MnCuSeAt in P3m1 was studied in r²SCAN+rVV10, where its maximum local moment m_max equals 4.20 Bohr magnetons, its magnetic polarization J equals 0.00 T and its energy of the lowest non-ferromagnetic order relative to the ferromagnetic state equals -91 meV per magnetic atom.

monoclinic MnSb2S4 was studied in r2SCAN meta-GGA, where its total magnetic moment per atom equals 0.00 μB per atom.

iron vanadium oxide (Fe3V2O8) in P1 was studied in r²SCAN+U, where its maximum local moment m_max equals 3.92 Bohr magnetons, its magnetic polarization J equals 1.06 T and its energy of the lowest non-ferromagnetic order relative to the ferromagnetic state equals -32 meV per magnetic atom.

silver iron oxide (Ag2FeO3) in C2/m was studied in r²SCAN+U, where its maximum local moment m_max equals 3.98 Bohr magnetons, its magnetic polarization J equals 0.00 T and its energy of the lowest non-ferromagnetic order relative to the ferromagnetic state equals -26 meV per magnetic atom.

lutetium monotelluride (LuTe) in P-6m2 (treated as non-magnetic) was studied in r2SCAN meta-GGA, where its E_form equals -1.26 eV per atom.

Within r2SCAN meta-GGA, the Co-Ni-Pt compound Co3Ni2Pt in C2/m is found to have a V/N of 11.5 Å^3/atom.

Within HSE06 hybrid DFT, sodium gallium hydride (NaGaH4) in Cmcm is found to have a computed bandgap energy of 5.93 eV.

Within r2SCAN meta-GGA, potassium cobalt selenide (KCo3Se3) in Immm is found to have an E_form of -0.49 eV per atom.

sodium manganese iron sulfide (NaMn3Fe2S6) in C2 was studied in r2SCAN meta-GGA, where its maximum local moment m_max equals 4.08 Bohr magnetons, its magnetic polarization J equals 0.27 T, its absolute spin polarisation at the Fermi level equals 100 % and its energy of the lowest non-ferromagnetic order relative to the ferromagnetic state equals -277 meV per magnetic atom.

Within DFT (PBE), tantalum iron silicide (Ta3Fe2Si3) in P63/mcm is found to have a total magnetic moment per atom of 0.00 μB per atom.

cesium scandium telluride (CsScTe2) in P63/mmc was studied in DFT (PBE), where its E_form equals -1.24 eV per atom.

Within r²SCAN with spin-orbit coupling, thallium indium thorium fluoride (TlInThF6) in P-6 is found to have an electronic band gap Eg at the r²SCAN+SOC level of 2.79 eV.

CaYO2(NO2) in Cmm2 was studied in an optimally tuned hybrid (PBE-based), where its tuned fraction of short-range exact exchange equals 27.4 % and its Wannier spread Ω of the orbital used for tuning equals 1.25 Å².

Within r2SCAN meta-GGA, Zr6Fe8Co14Al in Fm-3m is found to have a maximum local moment m_max of 2.82 Bohr magnetons, a magnetic polarization J of 1.17 T, an absolute spin polarisation at the Fermi level of 51 % and an energy of the lowest non-ferromagnetic order relative to the ferromagnetic state of 178 meV per magnetic atom.

niobium monosulfide (NbS) in P-6m2 was studied in DFT (PBE), where its total magnetic moment per atom equals 0.00 μB per atom.

Within r²SCAN+rVV10, Hf5Sn2Te4S8 in C2/m is found to have a V/N of 27.6 Å^3/atom.

the Mn-Rh-Al compound MnRh4Al3 in Im-3m was studied in DFT (PBE), where its density equals 8.34 g/cm^3, its energy above the convex hull of competing phases equals -15 meV per atom, its E_coh per atom equals 5.52 eV per atom and its D(EF) equals 0.20 per eV per atom.

the Au-Cd-Ga compound AuCdGa in P-62m was studied in r2SCAN meta-GGA, where its E_form equals -0.16 eV per atom.

Within r2SCAN meta-GGA, sodium calcium holmium hydride (NaCaHoH6) in P-6 is found to have a V/N of 11.1 Å^3/atom.

calcium europium tin sulfide (CaEu2SnS4) in Cmmm was studied in HSE06 hybrid DFT, where its computed Eg^dir equals 1.28 eV.

niobium tungsten sulfide (NbW3S8) in Pmm2 was studied in r²SCAN+rVV10, where its computed bandgap energy equals 0.00 eV.

lithium orthoplumbate (Li4PbO4) in P-43m was studied in r2SCAN meta-GGA, where its V/N equals 10.7 Å^3/atom. In the lab, Li4PbO4 (Cmcm) shows a volume of 10.99 Å³/atom (diffraction).

rubidium scandium fluoride (RbScF4) in Cmc21 was studied in r2SCAN meta-GGA, where its computed bandgap energy equals 6.93 eV.

Fr2TaOF5 in Cmc21 was studied in r²SCAN+rVV10, where its V/N equals 20.6 Å^3/atom.

sodium manganese iron oxide (NaMnFeO4) in Pc was studied in r²SCAN+U (remark: the magnetic order is undecided), where its total magnetic moment per atom equals 0.29 μB per atom.

manganese(II) chloride (MnCl2) in R-3m was studied in DFT (PBE), where its V/N equals 26.7 Å^3/atom.

Within rev-vdW-DF2, SiICl in P-1 is found to have a total magnetic moment per atom of 0.00 μB per atom.

Within r²SCAN+rVV10, sodium iron vanadium sulfide (NaFe2VS4) in Cm is found to have a V/N of 21.5 Å^3/atom.

Rb2Pb2O3 in R-3m was studied in r²SCAN+rVV10, where its computed Eg^dir equals 1.72 eV.

Within r2SCAN meta-GGA, Ba2Cr(BO3)2 in C2/m is found to have a V/N of 13.8 Å^3/atom.

Within DFT (PBE), ZrNi in I4/m (no spin) is found to have a density of 7.53 g/cm^3, an E_coh per atom of 5.85 eV per atom and a D(EF) of 1.17 per eV per atom. When ZrNi (B33 (CrB type), Cmcm) is measured, the cohesive energy is 5.88 eV per atom.

Within r2SCAN meta-GGA, Eu(OH)2·H2O in Pmc21 (remark: the magnetic order is undecided) is found to have a total magnetic moment per atom of 0.88 μB per atom.